Ba2NiSi3 (P-62m): theory against experiment

### Lattice constant c
| source | value | notes |
|---|---|---|
| r²SCAN | 3.884 Å | calculated |
| lab | 3.938 Å | 293 K |

### Lattice constant a
| source | value | notes |
|---|---|---|
| r²SCAN | 11.43 Å | calculated |
| lab | 11.392 Å | 293 K |